Simulation summary

BiMn2VO7 (Cm, #8), under biaxial strain of +2% in the (001) plane / PBE0 / largest local spin magnetic moment μ_spin: 3.817 μ_B
Ba2Ca2MnF10 (C2/m, #12) / PBE+U / largest local spin magnetic moment μ_spin: 4.670 μ_B
VCuI2H (P2/m, #10), constrained to the VCuI2F lattice / hybrid DFT (HSE06) / largest local spin magnetic moment μ_spin: 2.099 μ_B
CsMnSnF7 (Cmcm, #63) / DFT (r2SCAN) / largest local spin magnetic moment μ_spin: 4.640 μ_B
Cu2CdSnO4 (P-3m1, #164), under biaxial strain of -0.75% in the (0001) plane / hybrid DFT (HSE06) / largest local spin magnetic moment μ_spin: 0.214 μ_B
EuSb2Nb2O9 (Cmc21, #36) / PBE+U / largest local spin magnetic moment μ_spin: 6.690 μ_B
Na2V3Cl8 (R-3m, #166) / DFT (LDA) (remark: not the ground state) / largest local spin magnetic moment μ_spin: 2.606 μ_B
cuprous chromite (C2/m, #12), under biaxial strain of +1% in the (001) plane / DFT (PBEsol) / largest local spin magnetic moment μ_spin: 2.688 μ_B / total energy per atom referenced to zero strain: 1.031 meV atom⁻¹ / avg. in-plane stress (+ = tension): 1.880 GPa [experiment: unstrained CuCrO2 (R-3m): ordered moment = 2.8 μB (single crystal, for Cr, 5 K, neutron diffraction)]
LiCdVF6 (P-31c, #163) / PBE+U / largest local spin magnetic moment μ_spin: 1.890 μ_B
RbMnV2O7 (P2/c, #13) / PBE+U / largest local spin magnetic moment μ_spin: 3.880 μ_B
Na2VO3F (Pnma) / DFT (r2SCAN) / largest local spin magnetic moment μ_spin: 0.000 μ_B
A-neodymium oxide, under biaxial strain of +1% in the (0001) plane / DFT (PBEsol) / largest local spin magnetic moment μ_spin: 2.828 μ_B / total energy per atom referenced to zero strain: 2.081 meV atom⁻¹ / avg. in-plane stress (+ = tension): 2.460 GPa [experiment: Nd2O3 (P-3m1): ordered moment = 1.87 μB (for Nd, give or take 0.1, at 0.28 K, by neutron diffraction, on a polycrystal)]
Mn2BO3F (Pnma, #62) / DFT (r2SCAN) / largest local spin magnetic moment μ_spin: 4.590 μ_B
TmMg (Pm-3m, #221) / PW91 / largest local spin magnetic moment μ_spin: 1.276 μ_B
MnGa2O4 (Fd-3m) / DFT (PBE) / largest local spin magnetic moment μ_spin: 3.910 μ_B [experiment: ordered moment = 3.6 μB (cubic, for Mn, 4.2 K)]
Mn3CuV2O9 (P3c1, #158) / PBE+U / largest local spin magnetic moment μ_spin: 4.550 μ_B